Computed values

[DFT-r2SCAN] Ti2Co2Ga10H [I4mm], without spin polarization: volume = 14.1 Å³ per atom
[DFT-r2SCAN] Mg7MnScGa8Al7O32 [P1]: calculated band gap = 2.05 eV
[DFT-r2SCAN] Ca7BeZn16Sb16 [P3m1], (10-11) surface: surface energy = 0.32 J/m²
[DFT-r2SCAN] MnIrSe [F-43m]: density = 10.25 g/cm³, energy above competing phases = 503 meV/atom, cohesive energy = 4.42 eV/atom, states at Fermi level = 0.47 per eV per atom
[DFT-r2SCAN] BaCaSn2 [P21/m]: density = 4.92 g/cm³, energy above competing phases = 23 meV/atom, cohesive energy = 3.44 eV/atom, states at Fermi level = 0.39 per eV per atom
[r²SCAN+rVV10] GeSi3C4 [P63mc], (10-10) surface: ionization energy = 5.58 eV
[DFT-HSE06] BiCuOTe [P4/nmm]: formation energy = -0.58 eV per atom
[DFT-r2SCAN] MgAl2Si10O24 [Cm]: volume = 20.9 Å³ per atom
[DD-r²SCANH] Dy2O3 [P-3m1] (remark: 4f levels left out): calculated band gap = 6.72 eV; vs observed: Dy2O3 (Ia-3): band gap 5.0 eV
[r²SCAN+rVV10] NbGaSb [P4/nmm]: density = 8.24 g/cm³, energy above competing phases = 39 meV/atom, cohesive energy = 4.53 eV/atom, states at Fermi level = 0.43 per eV per atom
[DFT-r2SCAN] Zr3SiS4 [R-3m]: magnetic moment = 0.00 μB per atom
[DFT-HSE06] Ge5As2Te8 [P-3m1]: calculated band gap = 0.24 eV
[DFT-HSE06] calcium polonide [P63/mmc]: volume = 43.0 Å³ per atom
[DD-RSH-CAM with spin-orbit coupling] delafossite CuGaO2 [R-3m]: calculated band gap = 3.17 eV; vs observed: band gap 2.55 eV (powder, optical absorption)
[r²SCAN+D4] H4Si3O4 [P21]: exfoliation energy = 7.6 meV/Å²
[DFT-r2SCAN] Pm2O3 [P-3m1] (remark: 4f levels left out): calculated band gap = 4.34 eV